r2SCAN meta-GGA gives Ag4Se3S (Pm) a volume per atom of 21.4 Å^3/atom. r2SCAN meta-GGA predicts that SrAuSF (P4/nmm) has a volume per atom of 18.7 Å^3/atom. DFT (PBEsol) gives Pd3Bi (Pmmn) a volume per atom of 16.9 Å^3/atom. HSE12s+SOC gives wolframite-type ScTaO4 (-1% strain applied along the [010] axis) a volume per atom of 11.4 Å^3/atom. PET-OMAD-S (machine-learned potential) predicts that RbCdP (P63/mmc) has a volume per atom of 29.4 Å^3/atom. WC predicts that Zr2Zn3Ge (Pmm2) has a volume per atom of 16.6 Å^3/atom. r2SCAN meta-GGA predicts that BaRh2GeP (Fmm2) has a volume per atom of 20.9 Å^3/atom. r2SCAN+D3(BJ) gives Na2BaSrP2 (P-4m2) a volume per atom of 30.3 Å^3/atom. As measured, CaCu2Si2 (I4/mmm) has a volume of 16.32 Å³/atom (diffraction). DFT-LDA gives CaCu2Si2 (Fmmm) a volume per atom of 15.2 Å^3/atom. As measured, K5AuAs2 (P63/mmc) has a volume of 34.15 Å³/atom (diffraction). DFT (PBEsol) predicts that K5AuAs2 (R-3m) has a volume per atom of 31.3 Å^3/atom. OFR2 predicts that ZrPd3Au2 (Cmmm) (ε_biax = +2% in the (001) plane) has a volume per atom of 16.5 Å^3/atom. DFT-LDA gives SnGeSeTe (R3m) (under 1.5 GPa) a volume per atom of 24.8 Å^3/atom. DFT (PBEsol) gives Cs2ThBr5I (I4mm) (-0.8% strain applied along the [100] axis) a volume per atom of 39.8 Å^3/atom. r2SCAN meta-GGA gives La2PtAu (R-3m) a volume per atom of 28.7 Å^3/atom. HSE03 predicts that Re4CoNiSn6 (Immm) has a volume per atom of 19.2 Å^3/atom. DFT (PBEsol) gives YTi2N3 (I4/mmm) (at 4.5 GPa) a volume per atom of 10.8 Å^3/atom. r2SCAN meta-GGA gives Ti3C2Ta (P63/mmc) a volume per atom of 13.0 Å^3/atom. HISS gives Hf3N (R-3c) a volume per atom of 17.4 Å^3/atom. r2SCAN meta-GGA predicts that Mg3Ga2O6 (R3m) (ε_biax = -2.4% in the (0001) plane) has a volume per atom of 10.7 Å^3/atom. SevenNet-l3i5 (machine-learned potential) predicts that Hf2VRu (P4/mmm) (remark: not the ground state) has a volume per atom of 17.2 Å^3/atom. As measured, SiSe2 (Ibam) at ambient pressure has a volume of 28.25 Å³/atom (diffraction). WC gives SiSe2 (I-42d) (under 6 GPa) a volume per atom of 21.3 Å^3/atom. As measured, unstrained InTaO4 (P2/c) has a volume of 11.98 Å³/atom (diffraction). DFT (PBEsol) gives InTaO4 (C2/m) (+0.75% strain applied along the [010] axis) a volume per atom of 14.3 Å^3/atom. DFT-LDA predicts that Mo3STe5 (P3m1) has a volume per atom of 22.9 Å^3/atom. HSE06 hybrid DFT gives Sc2IrCu (Fm-3m) (ε_biax = +2.4% in the (110) plane) a volume per atom of 17.2 Å^3/atom.